{"compound": "As2BrClSr4", "space_group": "P2/m, #10", "system": "-1% biaxial strain in the (100) plane", "method": "r²SCAN+D4", "mean electronic relative permittivity": 5.078, "long-wavelength refractive index (mean over directions)": 2.253}
{"compound": "Ag2AuInSn2", "space_group": "P-4m2, #115", "method": "r2SCAN", "density [g/cm³]": 9.042, "mean distance to the nearest neighbour [Å]": 2.835, "lattice constant a [Å]": 4.549, "lattice constant c [Å]": 6.789, "mean distance from the Ag site to its 8 nearest neighbours [Å]": 2.838}
{"compound": "CrMoV2", "space_group": "F-43m, #216", "method": "mBEEF", "density of states within about 0.2 eV of the Fermi level [states/eV per atom]": 0.867, "mean Fermi velocity [10⁵ m/s]": 4.959}
{"compound": "Co6TaW", "space_group": "P4/mmm, #123", "method": "r²SCAN+rVV10", "formation energy [eV per atom]": 0.02}
{"compound": "Co2Ga3Ni", "space_group": "P4/mmm, #123", "method": "r2SCAN", "remark": "without LO-TO splitting", "highest zone-center phonon [cm⁻¹]": 252}
{"compound": "Zr2In2N", "space_group": "R-3m", "method": "PET-MAD-S 1.6 (machine-learned potential)", "bulk modulus [GPa]": 92}
{"compound": "LaS2Y", "space_group": "R3m, #160", "method": "AM05", "volume [Å³ per atom]": 22.7}
{"compound": "S3SeSr5Te", "space_group": "Cm, #8", "method": "PBEsol", "remark": "doubtful", "electron effective mass [electron masses]": 0.38}
{"compound": "Ba3OS2", "space_group": "P-3m1, #164", "system": "+2.4% uniaxial strain along [1-100]", "method": "HSE06", "calculated band gap [eV]": 3.03}
{"compound": "C4MoTi6Zr", "space_group": "R3m, #160", "method": "PBEsol", "density [g/cm³]": 5.457, "mean distance to the nearest neighbour [Å]": 2.101, "lattice constant a [Å]": 6.095, "lattice constant c [Å]": 14.82, "mean distance from the Zr site to its 3 nearest neighbours [Å]": 2.224}
{"compound": "CInNbV", "space_group": "P-3m1, #164", "method": "HSE06", "density of states within about 0.2 eV of the Fermi level [states/eV per atom]": 0.442}
{"compound": "MgPd", "space_group": "R-3m, #166", "method": "OFR2", "volume [Å³ per atom]": 15.4, "measured": "MgPd (Pm-3m): volume = 15.78 Å³/atom (diffraction)"}